Benchmark for Sr2Co(OH)6 (P21/c)

Volume: calculated: r2SCAN+U 9.53 Å³/atom | lab: 9.54 Å³/atom (298 K, diffraction)